First-principles data

CsRbTeI6 (F-43m); DFT-PBE; volume 48 Å^3/atom
MnS2 (Pnnm), uniaxial strain ∥ [100]: -0.75%; SevenNet-l3i5 (machine-learned potential); volume 14 Å^3/atom; vs experiment: unstrained MnS2 (Pa-3): volume 18.76 Å³/atom (diffraction)